Crystal; Space group; Case; Functional; Remark; Net moment [μB per atom]; experimental value
FeAg2ZnO4; P2/m; spins parallel; AM05; -; 0.25; -
Ca2CuF8; C2/m; -; PBEsol+U; -; 0.09; -
V3Zn; Pm-3m; in the V3Ag lattice; DFT (PBEsol); -; 0.23; -
BaMn2Sn2; I4/mmm; -; optB86b-vdW; -; 0.00; -
Fe6GaTl; P4/mmm; -; rMS-RPBEl; -; 1.79; -
Sc4CoAg3; P4/mmm; -; EV93; -; 0.06; -
UBi2; Pnma; -; PBEsol+SOC; -; 0.61; -
HfFe4Co; F-43m; -; DFT (LDA); -; 1.19; -
Mo5Fe3; Cmmm; -; TASK; -; 0.87; -
Sr2UCu2S5; C2/m; uniaxial strain ∥ [001]: +3%, transverse dimensions constant; DFT (LDA); -; 0.20; -
Fe3In; P6_3/mmc; 120-degree spin ordering; rev-vdW-DF2; -; 0.00; -
cubic BaFeO3; Pm-3m; -; DFT (PBEsol); -; 0.70; saturation moment per atom 0.7 μB (cubic perovskite, powder, in a saturating field, magnetisation)
InGaCrAlO6; R3; spins parallel; PBEsol+U; -; 0.30; -
Li2MnSiSe4; I-42m; +2.25% equibiaxial strain in (001); AM05; -; 0.62; -
CrAsSe4; C2/m; FM configuration; MVS; -; 0.36; -
VCr2GaO6; R3; -; MVS; not the ground state; 0.80; -
Ba3SrNi2P2O12; P-4m2; -; DFT (PBEsol); -; 0.30; -
C16H24Br4CuN2; C2; in the C16H24Cl4CuN2 lattice; DFT (r2SCAN); -; 0.02; -
LiMnIrO6; P312; -; DFT (PBEsol); doubtful; 0.13; -
uranium diantimonide; Pnma; -; PBEsol+SOC; -; 0.58; -
Na2LiFeH6; Fm-3m; -; DFT (r2SCAN); -; 0.10; -
Co9AgSn2; P-3m1; -; DFT (r2SCAN); -; 1.23; -
manganese disulfide; Fmm2; -; rev-vdW-DF2; doubtful: it relaxed to a cell whose proportions differ from the given one's by over 8%; 0.34; -
CrIr2Sn; Fm-3m; -; DFT (PBEsol); -; 1.00; -
Ti6IrCo; I4/mmm; -; DFT (r2SCAN); -; 0.14; -
PtNi3; I4/mmm; magnetic moments reversed on every other (100) plane; SCAN+rVV10; -; 0.00; Ni0.75Pt0.25 (alloy): saturation moment per atom 0.44 μB
TiNbMo2O6; R3; at a pressure of 2.5 GPa; DFT (PBEsol); -; 0.06; -
Ir7Fe2; P-31m; -; r2SCAN-L; not the ground state; 0.56; -
Fe2YO; Imma; -; DFT (PBEsol); -; 0.15; -
CoAl2SO8; Cmmm; -1.6% equibiaxial strain in (001); r2SCAN-L; -; 0.08; -
NdVO3; Pm-3m; -; PBEsol+U+SOC; doubtful; 0.72; -
ε-plutonium; -; -; vdW-DF-cx; not the ground state; 5.68; -